Calculated properties

Mn2Ru4Y3 (space group P-1) by r2SCAN => V/N 17.9 Å^3/atom
La2NiO6Pd (space group C2/m) by r2SCAN+U => V/N 12.2 Å^3/atom
Ag2AlCa6 (space group Fmmm) by r2SCAN => V/N 31.1 Å^3/atom
C8H6Cu2I2N2 (space group P21/c) by r2SCAN+rVV10 => V/N 12.8 Å^3/atom
Cu4ZrS4 (space group I-42m) by r2SCAN => V/N 18.4 Å^3/atom
Cs2LiTlBr5 (space group Cmc21) by r2SCAN+rVV10 => V/N 36.2 Å^3/atom
La4IrGe (space group C2/c) by r2SCAN => V/N 30.0 Å^3/atom
NiPt2Sc3Sn3 (space group P-62m) by r2SCAN => V/N 18.7 Å^3/atom
ordered Rb0.5K0.5TlI2 (space group P2/m) by r2SCAN+rVV10 => V/N 44.1 Å^3/atom
AgAs5Ba8 (space group I-4) by r2SCAN+rVV10 => V/N 35.3 Å^3/atom
Cs2F6LiPd (space group C2/m) by r2SCAN => V/N 17.5 Å^3/atom
Li2OS2Ti (space group P21/c) by r2SCAN => V/N 16.9 Å^3/atom
La3Co2Si2 (space group Pbcm) by r2SCAN => V/N 21.0 Å^3/atom
U2Re2C3 (space group C2/m) by r2SCAN => V/N 13.9 Å^3/atom
Al16Ca5Cr2O48Si2Y7 (space group P1) by r2SCAN+U => V/N 10.8 Å^3/atom
Cl2Eu2O7Ta2 (space group C2/m) by r2SCAN => V/N 14.5 Å^3/atom
BiSn4Se5 (space group I4) by r2SCAN+rVV10 => V/N 27.4 Å^3/atom
Y5BiSe5 (space group C2/m) by r2SCAN+rVV10 => V/N 27.1 Å^3/atom
Hf2Ru5SiB2 (space group P4/mbm) by r2SCAN => V/N 12.9 Å^3/atom
ordered Sr0.25Ca0.75Mg (space group P4/mmm) by r2SCAN => V/N 32.7 Å^3/atom
Mg4In3Ga2 (space group C2/m) by r2SCAN => V/N 21.9 Å^3/atom
InMo2Ti3 (space group P4/mmm) by r2SCAN => V/N 16.9 Å^3/atom
MgSc5N6 (space group C2/m) by r2SCAN => V/N 11.3 Å^3/atom
BiO4Ta (space group Cm) by r2SCAN => V/N 15.3 Å^3/atom [experiment: BiO4Ta (Pnna): volume = 13.72 Å³/atom (diffraction)]